{"compound": "GeSiTe₃", "space_group": "P-31m, no. 162", "method": "vdW-DF-cx", "magnetic moment [μB per atom]": 0.0}
{"compound": "delafossite cuprous ferrite", "method": "r²SCAN+U+rVV10", "magnetic moment [μB per atom]": 0.0, "observed": "saturation moment per atom = 1.25 μB (delafossite, rhombohedral, powder, in a saturating field, 8 K, pulsed-field magnetization)"}